Simulation summary

BaPbHfZrO6 (Pmmm) was studied in rSCAN (remark: doubtful), where its hole mass (harmonic mean over directions) equals 1.634 m_e.

Bi₂Te₃ (bismuth telluride) (R3̄m, no. 166) (-2.25% isotropic strain within the (0001) plane) was studied in LDA, where its hole mass (harmonic mean over directions) equals 0.059 m_e, its energy relative to the unstrained cell equals 7.606 meV/atom and its mean in-plane stress, positive in tension equals -1.679 GPa. Experimentally, unstrained Bi2Te3 (R-3m) has a hole mass of 0.21 m_e (300 K).

RbCdGeAs₂ (P1̄, no. 2) (-3.6% [100] uniaxial strain) was studied in LDA, where its hole mass (harmonic mean over directions) equals 0.779 m_e.

Within PBEsol, InGa₂Al₃N₆ (Cm, no. 8) (+0.5% [001] uniaxial strain) is found to have a hole mass (harmonic mean over directions) of 0.688 m_e, an energy relative to the unstrained cell of 0.261 meV/atom and a uniaxial stress, positive in tension of 1.566 GPa.

Ge₃Si₁₁ (Imm2, no. 44) (-1.5% [100] uniaxial strain) was studied in GFN1-xTB (tight binding) (remark: doubtful: the gap is so narrow that the bands may be inverted), where its hole mass (harmonic mean over directions) equals 0.277 m_e.

Within PBEsol, hexagonal gadolinium oxide is found to have a hole mass (harmonic mean over directions) of 1.013 m_e and a largest spin moment on one atom of 6.778 μB.

SrMgS2 (R-3m) was studied in WC, where its hole mass (harmonic mean over directions) equals 0.462 m_e.

zinc-blende CdTe (F-43m) was studied in GLLB-SC, where its hole mass (harmonic mean over directions) equals 0.198 m_e. In experiments on CdTe (F-43m), the hole mass is 0.72 mₑ (of the heavy hole).

Sn2ZnO3 (Cmm2) was studied in PBE+D3, where its hole mass (harmonic mean over directions) equals 0.387 m_e.

Within LDA, Mg7PbSe6Te2 (Amm2) is found to have a hole mass (harmonic mean over directions) of 1.806 m_e.

Within PBE, Co₂ZrWO₈ (Amm2, no. 38) (remark: not the ground state; doubtful: the gap is so narrow that the bands may be inverted) is found to have a hole mass (harmonic mean over directions) of 4.766 m_e.

Within PBE, Mg2ZrO4 (Imma) (+1% uniaxial strain along [010]) (remark: doubtful) is found to have a hole mass (harmonic mean over directions) of 1.686 m_e.